Calculated properties

Within GFN1-xTB (tight binding), orthorhombic CN3Ti4 (Cmmm, #65) (uniaxial strain ε = +2.4% along [001]) is found to have a V/N of 9.5 Å³/atom.

rhombohedral AlGaO3 (R3m, #160) (biaxially strained by -0.8% in the (11-20) plane) was studied in GGA-PBE, where its V/N equals 9.8 Å³/atom.

Within PET-MAD-S 1.6+D3(BJ) (machine-learned potential), stannite Cu2Se4SnZn (uniaxial strain ε = -0.8% along [100]) is found to have a V/N of 22.7 Å³/atom. Measurements on unstrained Cu2Se4SnZn (I-42m) find a volume of 22.93 Å³/atom (diffraction).

In2PAs (I-42d) was studied in GGA-PBEsol, where its V/N equals 26.7 Å³/atom.

monoclinic NiPdSi4Ti2 (Pm, #6) (P = 3 GPa) was studied in PET-OMAD-S (machine-learned potential), where its V/N equals 13.5 Å³/atom.

hexagonal C2ScZn3 (P6/mmm, #191) was studied in GGA-PBE, where its V/N equals 12.5 Å³/atom.

Within r²SCAN, tetragonal HgS4Sc2 (P-42m, #111) is found to have a V/N of 26.4 Å³/atom.

Within non-SCC DFTB (tight binding), hexagonal O2Si (P6222, #180) (uniaxial strain ε = +2% along [0001]) is found to have a V/N of 13.0 Å³/atom. Measurements on unstrained O2Si (P6222) find a volume of 13.23 Å³/atom (diffraction).

Within GGA-PBEsol, MgCd3O4 (Amm2) is found to have a V/N of 15.8 Å³/atom.

Within GFN1-xTB (tight binding), rhombohedral Si3Sn7 (R3m, #160) is found to have a V/N of 30.1 Å³/atom.

orthorhombic GaN6Sc5 (Amm2, #38) (biaxially strained by -0.5% in the (001) plane) was studied in PET-OMAD-S (machine-learned potential), where its V/N equals 12.7 Å³/atom.

hexagonal CdHgS2 (P63mc, #186) was studied in LDA, where its V/N equals 24.7 Å³/atom.

Within PBE+U, orthorhombic MnO8Tc2V (Cmcm, #63) is found to have a V/N of 10.9 Å³/atom.

Within GGA-PBE, ZrMnAuIn (P4mm) (+3% biaxial strain in the (110) plane) is found to have a V/N of 20.0 Å³/atom.

tetragonal BGaSb2 (P-4m2, #115) was studied in PET-OMAD-S (machine-learned potential), where its V/N equals 22.7 Å³/atom.

TiGeO4 (Pmmm) (-1% uniaxial strain along [100]) was studied in GGA-PBE, where its V/N equals 10.2 Å³/atom.